Calculated properties

formula, space group, system, functional, remark, highest spin moment of any atom [μ_B], lab value
Li6VBr8, "Fm-3m, cubic", -, rSCAN, -, 2.661, -
rhombohedral CrBr3, -, "nanosheet, 2L", LDA, -, 2.748, -
BC31, -, sheet, r2SCAN, doubtful, 0.037, -
CdMnSe2, Cm, -, PBEsol, -, 4.021, -
NaAuF4, I4/mcm, "neutral Au vacancy, 24-atom cell", PBE, -, 0.293, -
CoSi2, -, "film, in (110) orientation,, approximately 10 Å thick, with Ni on the outermost Co sites", PBEsol, doubtful, 0.222, -
Li5TaO5, "C2/m, monoclinic", "F incorporated on the O sublattice (site 2 of 3), x_F = 10%", PBEsol, -, 0.348, -
KVH3, "Pm-3m, cubic", -, mBJ, -, 2.624, -
monoclinic NaNiO2, -, "(100) slab, film thickness 5.0 Å", PBEsol, -, 0.617, -
MnAsO3, "R3m, rhombohedral", "(11-20) slab, film thickness 8.2 Å", PBEsol, -, 3.766, -
MgMnTe2, "P-4m2, tetragonal", -, PBEsol, -, 4.327, -
CrO2, -, "film, in (001) orientation,, approximately 7 Å thick", PBE, -, 2.966, -
ordered Ga0.5Al0.5N, "P3m1, trigonal", "C incorporated on the N sublattice (site 5 of 6), x_C = 5.56%", PBE, -, 0.247, -
MnS, R-3m, "neutral Mn interstitial, 28-atom cell", PBEsol, doubtful: the result may have an error that comes from the set-up or the analysis, 3.816, -
In2Ga5As7, P1, "neutral As-on-Ga antisite (site 3 of 5), 28-atom cell", PBE, -, 0.007, -
VCl3, -, sheet, HSE06, -, 1.896, -
perovskite KZnF3, "Pm-3m, cubic", "neutral K monovacancy, simulation box of 35 atoms", r²SCAN+D3(BJ), -, 0.064, -
MgNiO2, "R-3m, rhombohedral", "(11-20) slab, film thickness 6.0 Å", LDA, -, 1.425, -
KNbO3, "Pm, monoclinic", "neutral Nb monovacancy, simulation box of 30 atoms", PBE, -, 0.537, -
ordered AlP0.75As0.25, "P-4m2, tetragonal", "neutral As monovacancy, 32-atom simulation cell, +1.5% equibiaxial strain parallel to (001)", LDA, -, 0.154, -
Co3Sn2S2, R-3m, -, PBE, -, 0.354, "ordered moment = 0.3 μB (rhombohedral shandite, for Co, earlier transport measurements as cited)"
HfVO4, "P21, monoclinic", "(001) slab, film thickness 14.9 Å", HSE06, -, 0.844, -
Si4N4SO, "Cm, monoclinic", "neutral Si monovacancy (4-fold site), simulation box of 30 atoms", revTPSS, -, 0.554, -
MnSe, "R-3m, rhombohedral", -, revPBE, -, 4.193, -
Mn3Sn, "P63/mmc, hexagonal", -, PBE, -, 1.703, "ordered moment = 3 μB (hexagonal, AB-stacked breathing kagome, for Mn, neutron diffraction)"
alpha-BiFeO3, -, -, PBE, -, 3.886, "ordered moment = 3.75 μB (R3c, for Fe)"
orthorhombic CrI2, -, "nanosheet, 1 layer thick", LDA, doubtful: it relaxed to a cell whose proportions differ from the given one's by over 8%, 3.905, -
BC8, -, "nanosheet, two solute atoms far from each other", RPBE, -, 0.003, -
KMnS2, "C2/c, monoclinic", "(001) slab, film thickness 4.9 Å", revPBE, -, 3.853, -
BC17, -, nanosheet, PBE, "doubtful: the moment doesn't fit the electron count, so bands are partly filled on this k-mesh", 0.050, -
CaV2O6, "C2/m, monoclinic", "neutral O monovacancy (site 2 of 3), simulation box of 27 atoms", PBEsol, doubtful, 1.290, -
ordered LiTa0.5Nb0.5O3, "Amm2, orthorhombic", "W incorporated on the Ta sublattice, on 1 of 4 sublattice sites", PBE, doubtful, 0.619, -